How well do first-principles methods describe YP3O9 (P21/m)?

Volume: calculated: r2SCAN 14.45 Å³/atom | measured: 14.33 Å³/atom (diffraction)